Calculated properties

With rev-vdW-DF2, we obtain for YAu2 (I4/mmm) a volume of 20.8 Å³ per atom.

With HSE06+D3, we obtain for α-caesium chloride (Pm-3m) a volume of 33.7 Å³ per atom. In experiments on CsCl (Pm-3m), the volume is 35.04 Å³/atom (diffraction).

With optB86b-vdW, we obtain for C15 ytterbium dialuminide a volume of 19.9 Å³ per atom.

With DFT (r2SCAN), we obtain for A-type lanthanum(III) oxide a volume of 16.4 Å³ per atom. When La2O3 (Ia-3) is measured, the volume is 18.62 Å³/atom (diffraction).

With r2SCANh, we obtain for Mg4Nb2O9 (P-3c1) a volume of 10.7 Å³ per atom. As measured, it has a volume of 10.79 Å³/atom (diffraction).

With B3LYP, we obtain for perovskite erbium ferrite a volume of 11.3 Å³ per atom. Experiment gives it a volume of 11.15 Å³/atom (diffraction).

With RPBE, we obtain for orthopyroxene-type manganese metagermanate a volume of 13.4 Å³ per atom. Experimentally, it has a volume of 12.07 Å³/atom (diffraction).

Calculations on sulvanite Cu3VS4 with SCAN yield a volume of 19.2 Å³ per atom. When it is measured, the volume is 19.59 Å³/atom (diffraction).

With SCAN, we obtain for cubic zirconium oxide a volume of 11.0 Å³ per atom. When it is measured, the volume is 11.34 Å³/atom (diffraction).

Calculations on chalcopyrite copper gallium disulfide (I-42d) with PBEsol, at 300 K with vibrations, on the crystal relaxed again in that yield a volume of 18.4 Å³ per atom. Experimentally, it has a volume of 18.72 Å³/atom (diffraction).

Calculations on FeSi-type PdGa with DFT (LDA) yield a volume of 14.1 Å³ per atom. Measurements on it find a volume of 14.68 Å³/atom (295 K, diffraction).

Calculations on MnP-type platinum monogermanide (Pnma) with DFT-PBEsol yield a volume of 16.2 Å³ per atom. As measured, it has a volume of 16.14 Å³/atom (diffraction).

Calculations on ErAu2 (I4/mmm) with r2SCAN0 yield a volume of 20.0 Å³ per atom. When it is measured, the volume is 19.94 Å³/atom (diffraction).

Calculations on hexagonal holmium manganite (P63cm) with optB88-vdW yield a volume of 12.3 Å³ per atom. When HoMnO3 (P63cm) is measured, the volume is 12.43 Å³/atom (diffraction).

Calculations on La3S4 (I-43d) with r2SCAN0 yield a volume of 23.8 Å³ per atom. Experiment gives La3S4 (I-43d) a volume of 23.76 Å³/atom (diffraction).

With DFT (r2SCAN), we obtain for zincblende cadmium(II) selenide (F-43m) a volume of 28.9 Å³ per atom. Measurements on CdSe (P63mc) find a volume of 28.05 Å³/atom (diffraction).

Calculations on 3C-aluminium nitride with BEEF-vdW yield a volume of 10.7 Å³ per atom. As measured, AlN (P63mc) has a volume of 10.43 Å³/atom (diffraction).

With optB86b-vdW, we obtain for Th3P4-type trihafnium tetranitride a volume of 10.7 Å³ per atom. Experimentally, it has a volume of 10.75 Å³/atom (diffraction).

With revPBE, we obtain for B2 thallous bromide a volume of 36.0 Å³ per atom. In the lab, it shows a volume of 31.52 Å³/atom (diffraction).

Calculations on pyrite-type manganese ditelluride with BLYP yield a volume of 29.5 Å³ per atom. Experimentally, MnTe2 (Pa-3) has a volume of 27.89 Å³/atom (diffraction).

With vdW-DF2, we obtain for yttrium chromate(V) (I41/amd) a volume of 14.0 Å³ per atom. Experiment gives it a volume of 13.17 Å³/atom (diffraction).

With hybrid DFT (HSE06), we obtain for tetragonal silver indium diselenide a volume of 28.3 Å³ per atom. Experimentally, it has a volume of 27.27 Å³/atom (diffraction).

With rev-vdW-DF2, we obtain for MnGa4 (Im-3m) a volume of 17.4 Å³ per atom.

Calculations on Rb4Ge(P2S6)2 (C2/c) with DFT (r2SCAN) yield a volume of 28.5 Å³ per atom. As measured, Rb4Ge(P2S6)2 (C2/c) has a volume of 27.35 Å³/atom (293 K, diffraction).